Simulation summary

compound	space group	case	functional	remark	result	expt.
ordered Na0.5Li0.5Ge2N3	Cm	-	PBEsol0	doubtful: it includes the strain energy of another functional's geometry	excess enthalpy over a mechanical mixture of Cmc21 LiGe2N3 and Cmc21 NaGe2N3 11.12 meV atom⁻¹	-
ordered Ga0.8Al0.2Sb (11-20)	R3m	film 6.5 angstroms in thickness	PET-MAD-S 1.6 (machine-learned potential)	-	E_surf 0.61 J m-2	-
Cd2LaCa	-	(110) thin film, thickness of about 11 Å, with substitution of the outermost Ca by Y	DFT (PBEsol)	-	nearest-neighbor distance averaged over all atoms 3.210 Å; thickness between the outermost atoms 8.125 Å; substituent–host nearest-neighbor distance in the film 3.134 Å	-
SnGe4C	Cm	-	r2SCAN meta-GGA	-	volume per atom 20.9 A^3/atom	-
Sn8LaSr	Amm2	-	DFT (PBE)	-	volume per atom 29.5 A^3/atom	-
Al10CoMo	R-3	-	MACE-MPA-0 (machine-learned potential)	-	ΔE_f -0.17 eV/atom	-
Fe3Co2Ni	P4/mmm	-	PET-OMat-S (machine-learned potential)	-	Voigt–Reuss–Hill shear modulus 36.19 GPa; Hill-averaged Young's modulus 101.1 GPa; c11 171.7 GPa; c12 170.9 GPa; c13 150.6 GPa; c33 184.5 GPa	-
NiCoTiSi6	P3m1	neutral vacancy on the Ti sublattice (VTi), periodic cell with 36 atoms	DFT (PBEsol)	-	N(E) within ~0.4 eV of E_F 0.308 states/eV per atom	-
AgAuTa6	Pm-3	Cd on the Ag site (CdAg), substitution level 1/4	DFT (PBEsol)	-	cell parameter a 5.186 Å; average distance from the dopant site to its 12 nearest neighbors 2.917 Å; volume change per atom 0.409 %	-
GeSi5	I-4m2	-	DFT (PBEsol)	-	cell parameter a 3.876 Å; c-axis lattice parameter 16.42 Å	-
wurtzite-derived MgGeN2 (010)	-	film 13.2 angstroms in thickness	DFT (PBEsol)	-	computed VBM–CBM gap 2.23 eV	MgGeN2 (Pna21): band gap = 4.28 eV (film, optical transmittance)
half-Heusler SnPtTh	-	Hf on the Th site (HfTh), substitution level 1/8	HSEsol	-	computed widest DOS gap near the Fermi level E_F 1.017 eV; computed electronic gap between occupied and empty levels 1.017 eV	-